Calculated properties

Compound, Space group, Case, Method, V/N [Å³/atom], measured
enargite (Cu₃AsS₄), -, ε_biax = -1% in the (001) plane, PET-OMat-S (machine-learned potential), 18, unstrained Cu3AsS4 (Pmn21): volume 18.27 Å³/atom (diffraction)
La₂CdSn, #38, -, PBE, 32, -
ordered Hf₀.₅Zr₀.₂₅Ti₀.₂₅O₂, #21, "ε_[001] = +0.8%, uniaxial", r2SCAN, 13, -
cubic CaTiO₃, -, at p = 8 GPa, PBEsol, 11, CaTiO3 (Pnma) at ambient pressure: volume 11.18 Å³/atom (diffraction)
In6As5N, P31m, -, r2SCAN, 26, -
LiMgAuSn, F-43m, -, LDA, 17, volume 16.89 Å³/atom (diffraction)
Mg3ZnO4, C2/m, -2.4% biaxial strain in the (001) plane, PBEsol, 9, -
Pt3Al, Pm-3m, -, SevenNet-l3i5 (machine-learned potential), 15, -
Al₃PAs₂, #44, -, GFN1-xTB (tight binding), 22, -
clinopyroxene MgGeO₃, #15, "ε_[001] = +1.2%, uniaxial", PBEsol, 11, "unstrained MgGeO3 (C2/c): volume 10.88 Å³/atom (293 K, diffraction)"
ordered Ba₀.₅Sr₀.₅ZrO₃, #123, at p = 6 GPa, rigid-ion Morse (force field), 14, -
CaMnO₃, #62, antiferromagnetic order between adjacent (010) planes, r2SCAN, 10, -
SnSi₂Ge₃, #8, "chemically ordered, Imm2", MACE-MPA-0 (machine-learned potential), 24, -
TaWCo₆, #187, -, PBE, 12, -
CsCl-type AlIr, -, -, PBEsol, 13, -
Mg₃Se₂Te, #186, -, r2SCAN, 29, -